{"compound": "tantalum tungsten carbide (Ta3WC4)", "space_group": "C2/c", "method": "DFT (r2SCAN)", "volume [Å³ per atom]": 11}
{"compound": "nickel bromide (NiBr2)", "space_group": "R-3m", "system": "(0001)-plane biaxial strain: +1.6%", "experimental value": "unstrained NiBr2 (R-3m): volume 24.21 Å³/atom (diffraction)", "method": "r2SCAN+rVV10", "volume [Å³ per atom]": 24}
{"compound": "alpha-Co", "space_group": "P6_3/mmc", "system": "at p = 5 GPa", "experimental value": "Co (P63/mmc) at ambient pressure: volume 11.07 Å³/atom (diffraction)", "method": "MEAM (force field)", "volume [Å³ per atom]": 11}
{"compound": "TaNbO5", "space_group": "Pmc21", "system": "-1.5% uniaxial strain along [010]", "method": "PET-OMAD-S (machine-learned potential)", "volume [Å³ per atom]": 17}
{"compound": "ordered In0.5Ga0.5As", "space_group": "P3m1", "method": "PET-OMAD-S (machine-learned potential)", "volume [Å³ per atom]": 25}
{"compound": "ordered LiCl0.8Br0.2", "space_group": "I4/mmm", "system": "at p = 16 GPa", "method": "DFT-PBEsol", "volume [Å³ per atom]": 13}
{"compound": "fluorite-type AuAl2", "system": "at p = 1.5 GPa", "experimental value": "AuAl2 (Fm-3m) at ambient pressure: volume 18.00 Å³/atom (diffraction)", "method": "PET-OMat-S (machine-learned potential)", "volume [Å³ per atom]": 18}
{"compound": "hafnium niobium oxide (HfNb3O8)", "space_group": "Immm", "method": "DFT-PBE", "volume [Å³ per atom]": 12}
{"compound": "In6TeSe2S3", "space_group": "Cm", "method": "PBE+D3(BJ)", "volume [Å³ per atom]": 29}
{"compound": "sodium manganese fluoride (Na5MnF8)", "space_group": "C2/m", "method": "PBE+U", "volume [Å³ per atom]": 15}
{"compound": "ordered Hf0.5Zr0.5O2", "space_group": "Pc", "system": "uniaxial strain ε = +2% along [010]", "method": "DFT-PBE", "volume [Å³ per atom]": 12}
{"compound": "calcium silver gallium antimonide (CaAgGaSb2)", "space_group": "P3m1", "system": "(10-10)-plane biaxial strain: -0.5%", "method": "DFT-PBEsol", "volume [Å³ per atom]": 26}
{"compound": "ZnSiO3", "space_group": "Ibam", "system": "uniaxial strain ε = +1% along [010]", "experimental value": "unstrained ZnSiO3 (C2/c): volume 11.05 Å³/atom (diffraction)", "method": "DFT-PBEsol", "volume [Å³ per atom]": 14}
{"compound": "HfZrCN", "space_group": "P3m1", "system": "uniaxial strain ε = -2.4% along [1-100]", "method": "PET-OMat-S (machine-learned potential)", "volume [Å³ per atom]": 12}
{"compound": "LuSi", "space_group": "Cmcm", "method": "DFT (r2SCAN)", "remark": "doubtful", "volume [Å³ per atom]": 20}
{"compound": "Hg2SbI", "space_group": "P-6m2", "system": "at p = 0.5 GPa", "method": "SevenNet-0 (machine-learned potential)", "volume [Å³ per atom]": 30}
{"compound": "ordered Sn1.5Ge0.5SiN4", "space_group": "Pm", "system": "uniaxial strain ε = -0.75% along [010]", "method": "PET-OMat-S (machine-learned potential)", "volume [Å³ per atom]": 14}
{"compound": "hafnium niobium oxide (Hf3NbO8)", "space_group": "P-4m2", "system": "(110)-plane biaxial strain: +1.6%", "method": "DFT-PBE", "volume [Å³ per atom]": 11}
{"compound": "LiGeTaO5", "space_group": "C2/c", "system": "uniaxial strain ε = +1.2% along [010]", "experimental value": "unstrained LiGeTaO5 (C2/c): volume 12.59 Å³/atom (diffraction)", "method": "DFT-PBEsol", "volume [Å³ per atom]": 13}
{"compound": "ordered InP0.8As0.2", "space_group": "I-4", "method": "GFN1-xTB (tight binding)", "volume [Å³ per atom]": 27}
{"compound": "InBi intermetallic", "space_group": "R-3m", "experimental value": "InBi (P4/nmm): volume 29.88 Å³/atom (diffraction)", "method": "MACE-MPA-0 (machine-learned potential)", "volume [Å³ per atom]": 30}
{"compound": "CuO", "space_group": "P63/mmc", "system": "+3% biaxial strain in the (0001) plane", "experimental value": "unstrained CuO (C2/c): volume 10.13 Å³/atom (diffraction)", "method": "PBE+D3(BJ)", "volume [Å³ per atom]": 13}
{"compound": "cubic Laves phase ScIr2", "system": "(110)-plane biaxial strain: +1.6%", "experimental value": "unstrained ScIr2 (Fd-3m): volume 16.53 Å³/atom (diffraction)", "method": "DFT-PBEsol", "volume [Å³ per atom]": 17}
{"compound": "SiSbCl", "space_group": "P3m1", "method": "rev-vdW-DF2", "volume [Å³ per atom]": 25}
{"compound": "ordered W0.25Mo0.75Te2", "space_group": "Imm2", "system": "uniaxial strain ε = -0.5% along [100]", "method": "rev-vdW-DF2", "volume [Å³ per atom]": 25}
{"compound": "La2HfN2O2", "space_group": "P-6m2", "method": "DFT-PBE", "volume [Å³ per atom]": 16}
{"compound": "TiV3O8", "space_group": "P2/m", "system": "+1% biaxial strain in the (001) plane", "method": "DFT-PBEsol", "volume [Å³ per atom]": 10}
{"compound": "V6RhCo6Ga16 intermetallic", "space_group": "Fm-3m", "method": "DFT-PBE", "volume [Å³ per atom]": 14}
{"compound": "rock salt CaSe", "system": "at p = 0.5 GPa", "method": "DFT-PBE", "volume [Å³ per atom]": 26}
{"compound": "AlP", "space_group": "P63mc", "system": "at 10 GPa", "method": "GFN1-xTB (tight binding)", "volume [Å³ per atom]": 19}
{"compound": "lead carbide (PbC6)", "space_group": "P6/mmm", "method": "DFT-PBE", "volume [Å³ per atom]": 17}
{"compound": "wurtzite CuCl", "system": "uniaxial strain ε = +0.8% along [1-100]", "experimental value": "unstrained CuCl (P63mc): volume 21.25 Å³/atom (diffraction)", "method": "PET-OMAD-S+D3(BJ) (machine-learned potential)", "volume [Å³ per atom]": 18}